First-principles data

WC predicts that scheelite-type scandium orthovanadate (space group I41/a, No. 88) ((001) in-plane biaxial strain of +0.75%) has a volume of 10.4 Å³/atom. In experiments on unstrained ScVO4 (I41/amd), the volume is 11.72 Å³/atom (diffraction). WC gives Zr4NiCu (space group P4/mmm) a density of states within about 0.2 eV of the Fermi level of 0.659 states/eV per atom. hybrid DFT (HSE06) gives LaRh2Si2N (space group I4/mmm, No. 139) (+4.5% biaxial strain in (100), no Poisson relaxation) a lowest optical phonon at the zone centre (negative if imaginary) of 74.86 cm⁻¹. MACE-MPA-0 (machine-learned potential) predicts that MoAu2 (space group C2/c) has a volume of 16.9 Å³/atom. DFT (r2SCAN) gives BaPtTlSn2 (space group Imm2) a volume of 27.8 Å³/atom. r²SCAN+rVV10 gives WMoTe4 (space group Cmm2) a lattice constant a of 3.553 Å, a lattice constant b of 14.52 Å, a lattice constant c of 6.121 Å, a density of 8.311 g/cm³, a mean distance to the nearest neighbour of 2.719 Å and a mean distance from W to its 6 nearest neighbours of 2.722 Å. rev-vdW-DF2 predicts that GaAlO3 (space group R3m, No. 160) has a lattice constant a of 3.029 Å, a lattice constant c of 19.52 Å, a density of 4.649 g/cm³, a mean distance to the nearest neighbour of 1.861 Å, a shortest distance from Al to its first shell of neighbours of 1.894 Å and a longest distance from Al to its first shell of neighbours of 2.095 Å. DFT (PBEsol) predicts that Zr2Nb2VN5 (space group P3m1, No. 156) has a density of states within about 0.2 eV of the Fermi level of 0.353 states/eV per atom, a shear modulus (Hill average) of 180.3 GPa, a Young's modulus (Hill average) of 448.2 GPa, an elastic constant C11 of 515.0 GPa, an elastic constant C12 of 183.9 GPa and an elastic constant C13 of 121.3 GPa. HISS+SOC predicts that Na2AgBr3 (space group Immm) has a calculated smallest direct gap of 4.612 eV. vdW-DF2 gives BaV2PdO8 (space group P-3, No. 147) a volume of 15.3 Å³/atom. DFT (r2SCAN) predicts that Ca2Cu2PAs (space group P-6m2) (remark: without LO-TO splitting) has a highest zone-center phonon of 268 cm-1. PET-OMAD-S (machine-learned potential) predicts that MgCd2S2Te (space group P3m1, No. 156) has a volume of 27.0 Å³/atom. MACE-MPA-0 (machine-learned potential) gives PtAgCu2 (space group P4mm, No. 99) a volume of 14.4 Å³/atom. r²SCAN+rVV10 predicts that ZnHfO3 (space group R-3, No. 148) (remark: doubtful) has a hole mass (harmonic mean over directions) of 1.568 m_e. PET-OMat-S (machine-learned potential) predicts that BaSrAl4S4Se4 (space group C222, No. 21) has a volume of 27.2 Å³/atom. PET-OMAD-S (machine-learned potential) predicts that CsRb2I3 (space group P-3m1) has a volume of 50.7 Å³/atom. SevenNet-l3i5 (machine-learned potential) predicts that Ag3LuBr6 (space group R3, No. 146) has a formation energy of -1.03 eV/atom. PBEsol+SOC gives BaGa2 (space group I41/amd) a density of states within about 0.2 eV of the Fermi level of 1.158 states/eV per atom. r²SCAN+D3(BJ)-ATM predicts that Y2H2O2SeS (space group Pm, No. 6) has a mean electronic relative permittivity of 4.111 and a long-wavelength refractive index (mean over directions) of 2.028. DFT (PBEsol) predicts that In3Al4SbAs6 (space group Cm) has a hole mass (harmonic mean over directions) of 0.294 m_e, a shear modulus (Hill average) of 31.72 GPa, a Young's modulus (Hill average) of 81.19 GPa, a highest zone-centre vibration of the computed cell of 351.1 cm⁻¹, a Poisson's ratio (Hill average) of 0.280 and a Vickers hardness (empirical estimate) of 4.789 GPa. DFT (PBEsol) predicts that NaLiBe2As2 (space group P-3m1, No. 164) has an elastic constant C13 of 13.72 GPa, an elastic constant C33 of 44.69 GPa, an elastic constant C44 of 20.58 GPa, a Poisson's ratio (Hill average) of 0.195, a longitudinal speed of sound in a polycrystal of 5.428 km/s and a transverse speed of sound in a polycrystal of 3.340 km/s. DFT (r2SCAN) gives PbCr2O6 (space group P-31m, No. 162) (remark: without LO-TO splitting) a highest zone-center phonon of 624 cm-1. DFT (PBEsol) gives CsSnCl2Br (space group Cm, No. 8) (remark: doubtful) a mean electronic relative permittivity of 5.362 and a long-wavelength refractive index (mean over directions) of 2.316. hybrid DFT (HSE06) gives Li2InAlS2Se2 (space group C2) a density of 3.423 g/cm³, a mean distance to the nearest neighbour of 2.373 Å, a lattice constant a of 8.166 Å, a lattice constant b of 10.97 Å, a lattice constant c of 5.725 Å and a β of the conventional cell of 134.4 °.